C18H26 (P-1): calculated and measured properties

Volume: expt.: 8.24 Å³/atom (100 K, diffraction) | calculated: r2SCAN+rVV10 7.7 Å³/atom